formula	space group	system	method	remark	result	expt.
ordered CsO4I0.5Br0.5	I-4m2	-	hybrid DFT (HSE06)	-	calculated density 3.727 g/cc; average nearest-neighbor distance 1.939 Å; cell parameter a 5.992 Å; unit-cell parameter c 14.91 Å; mean separation ⟨d⟩ between bromine and its 4 closest neighbors 1.610 Å; mean separation ⟨d⟩ between iodine and its 4 closest neighbors 1.763 Å	-
Ag1 Al1 Cu1 Ga1 Te4	I-4	-	hybrid DFT (HSE06)	-	enthalpy of formation -0.44 eV/atom	-
La3 S3 Se1 Te2 Tl3	Cm	-	hybrid DFT (HSE06)	-	highest zone-center phonon frequency of the computed cell 224.2 cm^-1; enthalpy of mixing ΔH_mix from the R3m end members LaTlSSe and LaTlSTe 1.760 meV/atom	-
Ag1 Cu1 Fe2 O4	P-6m2	-	DFT (PBEsol)	-	cell parameter a 2.796 Å; unit-cell parameter c 12.07 Å; calculated density 7.051 g/cc; average nearest-neighbor distance 1.909 Å	-
Hf1 In1 Ti1	P4/nmm	-	hybrid DFT (HSE06)	-	mean density of states in a window of roughly ±0.2 eV centred on EF 0.681 states/eV per atom	-
δ-AuSn	P63/mmc	-0.5% uniaxial strain along [11-20]	DFT (r2SCAN)	-	average nearest-neighbor distance 2.838 Å	-
Au4 Cu1 Si1	Cmmm	-	rev-vdW-DF2	doubtful: it includes the strain energy of another functional's geometry	enthalpy of formation 0.04 eV/atom	-
La3Y2Ta2O12	Cm	-	DFT (PBEsol)	-	enthalpy of formation -3.35 eV/atom	-
In2 Ni3 Sn1	P6/mmm	-	DFT (r2SCAN)	-	enthalpy of formation -0.21 eV/atom	-
Cu2 Sr1 Te2	I4/mmm	-2.4% uniaxial strain along [100]	PET-MAD-S 1.6+D3(BJ) (machine-learned potential)	without LO-TO splitting	top zone-centre optical mode 156 cm^-1	-
ZnN6	C2	-2.4% biaxial strain in the (001) plane, other dimensions held	DSH	-	calculated band gap 6.58 eV	-
Ca1 Ge2 Ni1 Rh1	I-4m2	-	hybrid DFT (HSE06)	-	mean density of states in a window of roughly ±0.2 eV centred on EF 0.423 states/eV per atom	-
Al1 N1	R3m	+0.8% uniaxial strain along [0001]	PET-OMat-S (machine-learned potential)	-	atomic volume 10.7 Å3/atom	unstrained Al1 N1 (P63mc): volume 10.43 Å³/atom (diffraction)
Ag1 Au5 Pt2	I4/mmm	-	EAM (force field)	-	isotropic shear modulus μ (Hill approximation) 34.40 GPa; Young's modulus E in the Hill approximation 96.88 GPa; highest zone-center phonon frequency of the computed cell 168.3 cm^-1; enthalpy of mixing ΔH_mix from the Pm-3m end members PtAg3 and PtAu3 -14.50 meV/atom; VRH Poisson's ratio 0.408; longitudinal sound speed in the polycrystalline material 3.425 km s⁻¹	-
La1 S2 Sc1	P4/mmm	-	HISS	-	mean density of states in a window of roughly ±0.2 eV centred on EF 0.511 states/eV per atom; average band velocity magnitude at EF 7.097 10⁵ m/s; isotropic shear modulus μ (Hill approximation) 40.99 GPa; Young's modulus E in the Hill approximation 107.4 GPa; C11 146.8 GPa; C12 104.5 GPa	-
Pt3 Rh1	P6_3/mmc	-	OFR2	doubtful: it includes the strain energy of another functional's geometry	enthalpy of formation 0.06 eV/atom	-
KLi2Bi	Pmmn	-	hybrid DFT (HSE06)	-	calculated direct band gap 0.772 eV; direction-averaged hole mass mh (harmonic mean) 0.236 m_e	-
Au1 Cu1 Mg1 Pd1	Pmmm	-	DFT (r2SCAN)	-	electron-phonon coupling strength λ 0.119; conduction-electron mean free path at 300 K 37.49 nm	-
ordered PbGe0.5Sn0.5	R-3m	-	hybrid DFT (HSE06)	-	atomic volume 35.1 Å3/atom	-
Cd1 Mg2 O3	P4/nmm	-	DFT (PBEsol)	-	calculated band gap 0.87 eV	-
Ga5P4As	R3m	-	SevenNet-0 (machine-learned potential)	-	lowest zone-center optical phonon frequency (negative if imaginary) 45.20 cm^-1	-
Sb3Al2AsN2P2	Cm	-	PET-OMAD-S (machine-learned potential)	without LO-TO splitting	top zone-centre optical mode 769 cm^-1	-
ordered Sc0.25Ga0.25Al0.5N	Cmmm	-1.2% uniaxial strain along [100]	PET-OMat-S (machine-learned potential)	-	elastic strain energy 1.524 meV/atom; axial stress under uniaxial loading (tensile positive) -4.311 GPa	-
Br1 H1 O1 Rb2	P2_1/m	-0.5% uniaxial strain along [001]	hybrid DFT (HSE06)	-	calculated direct band gap 5.008 eV	-